Simulation summary

## intermetallic NbNi₅ (F4̄3m)
HSE06 results
volume: 11.5 Å^3/atom

## intermetallic SrAu (R3̄m)
HSE06 results
volume: 36.6 Å^3/atom
experiment: SrAu (P21/m): volume = 29.10 Å³/atom (diffraction)